Calculated properties

PBE+D3(BJ) run on NaTl (Fd-3m, No. 227), substitutional In on the Tl site (In(Tl)), 25% In substitution finished: density of states N(E) averaged over approximately E_F ± 0.4 eV = 0.313 states/eV per atom
vdW-DF run on 6H-CdI2 (P-3m1, No. 164), 2D form, 4L finished: cleaving energy = 0.20 J/m2
PBEsol run on PdSe2 (Pa-3), (001) surface, 12.5 Å film finished: WF = 5.00 eV [experiment: PdSe2 (puckered pentagonal layered, Pbca): work function = 4.88 eV (film, 20 layers, Kelvin probe force microscopy)]
r²SCAN run on SnCuPF (P4/mmm, No. 123), neutral P monovacancy (V(P)), 32-atom supercell, referenced to the pure elements (remark: doubtful: it includes the strain energy of another functional's geometry) finished: formation enthalpy = 1.34 eV
PET-MAD-S 1.6 (machine-learned potential) run on Li2PdAl (F-43m, No. 216), neutral Li monovacancy (V(Li)) (next to 4 Al and 4 Li), 64-atom supercell, referenced to the pure elements finished: formation enthalpy = 0.93 eV
PBEsol run on Fe3Ge, (111) thin film, thickness t ≈ 8 Å finished: net magnetization = 1.66 Bohr magnetons per atom
r2SCAN+rVV10 run on AgO4I (I-42m), Se substituting for I, 1 in 4 (remark: doubtful) finished: total spin moment m_s of the cell = 1 Bohr magnetons, highest spin magnetic moment among all atomic sites = 0.175 Bohr magnetons
SevenNet-l3i5+D3(BJ) (machine-learned potential) run on Ba3Ta2O8 (R-3m, No. 166) finished: Hill-averaged shear modulus G_H = 24.69 GPa, Young's modulus (Voigt–Reuss–Hill average) = 66.36 GPa, C11 = 90.66 GPa, C12 = 40.92 GPa, C13 = 61.24 GPa, C33 = 176.2 GPa
PET-MAD-S 1.6+D3(BJ) (machine-learned potential) run on ordered Ga0.4Al0.6As (R3m, No. 160) finished: atomic volume = 22.5 A^3/atom
PBE run on VWSi4 (C2/m, No. 12), (100) face, 3.9 Å slab finished: WF = 4.40 eV
r²SCAN run on Ag2CuSn (Pm, No. 6), (010) face, 11.5 Å slab (remark: doubtful: it includes the strain energy of another functional's geometry) finished: surface energy per unit area = 0.70 J/m2
PBEsol run on Sc3In2GaN6 (C2/m, No. 12), (010) face, 9.6 Å slab finished: average distance from each atom to its closest neighbor = 2.113 angstrom, distance between the top and bottom atomic planes of the slab = 7.935 angstrom, minimum interatomic distance = 2.000 angstrom
r²SCAN run on BeCdHgSe3 (P3m1, No. 156), (11-20) face, 6.1 Å slab finished: surface energy per unit area = 0.23 J/m2
MACE-MPA-0 (machine-learned potential) run on ScInN2 (R-3m), (11-20) surface, 4.9 Å film finished: surface energy per unit area = 1.90 J/m2
r²SCAN run on Y2Sc2In3N7 (Imm2, No. 44) finished: computed largest energy gap near the Fermi level = 1.611 eV, computed ε(lowest unoccupied) − ε(highest occupied) = 1.611 eV
PW91 run on Cd4ZnSe3S2 (Cm) finished: enthalpy of formation = -0.66 eV atom⁻¹